Simulation summary

compound; space group; theory; result; experiment
Rb5(ClO4)Cl4; C2/m, #12; r2SCAN+rVV10; enthalpy of formation -1.61 eV atom⁻¹; -
MgNi2O4; Imma, #74; r²SCAN; net magnetic moment μ 0.00 μB/atom; -
Ce2ScCo6; P-3m1, #164; PBE; "modulus of rigidity 29.9 GPa; modulus of elasticity 83 GPa"; -
TlCoMn2O6; P-31m, #162; r²SCAN; enthalpy of formation -1.70 eV atom⁻¹; -
Cs5PtAu3; Cmcm, #63; HSE06; calculated band gap Eg 1.95 eV; -
Cs2NaAlF6; Fm-3m, #225; HSE06; net magnetic moment μ 0.00 μB/atom; -
Na2Zn2Co4O9; Cm, #8; a learned potential, on a structure that the potential relaxed and DFT didn't; "V_MLIP (MLIP-relaxed geometry, not DFT-relaxed) 9.34 Å3/atom; E_f (MLIP energy and geometry, not DFT-relaxed) -1.451 eV atom⁻¹; machine-learned force field energy above the hull of competing phases (MLFF-optimised geometry, not optimised by DFT) 158 meV atom⁻¹"; -
Eu3Ga4Si2; P-62m, #189; r²SCAN; net magnetic moment μ 0.78 μB/atom; -
LiMn2F6; P42nm, #102; r²SCAN; "crystal density 3.65 g/cm^3; cohesive energy Ec 4.42 eV atom⁻¹"; -
Ti3Fe9Si4; I4/mmm; r²SCAN; "largest local moment 2.92 μB; μ_0M_s 0.26 T; modulus of the electron spin polarization P(EF) 100 %; E(lowest non-FM order) − E(FM) 7 meV per magnetic atom"; -
MnVO4; P21/c; r2SCAN+U; enthalpy of formation -2.17 eV atom⁻¹; -
Mn3(NH3)Se3; P21/m; r2SCAN+rVV10; "largest local moment 4.08 μB; μ_0M_s 0.00 T; E(lowest non-FM order) − E(FM) -314 meV per magnetic atom"; -
Ba3Mg4Cd2Sb6; P-3m1, #164; PBE; calculated band gap Eg 0.11 eV; -
vanadyl difluoride; P4/nmm, #129; r2SCAN+U; V/N 13.8 Å3/atom; -
CaMn2O4; P21/m, #11; r2SCAN+U+rVV10; V/N 10.7 Å3/atom; CaMn2O4 (Pbcm): volume = 10.89 Å³/atom (293 K, diffraction)
oxygen; I4/mmm, #139; r2SCAN+D4; "crystal density 1.80 g/cm^3; E_compound − E_competing phases -66 meV atom⁻¹"; O2 (solid, Pm-3n): density = 1.3587 g/cm³ (54.361 K, solid at triple point)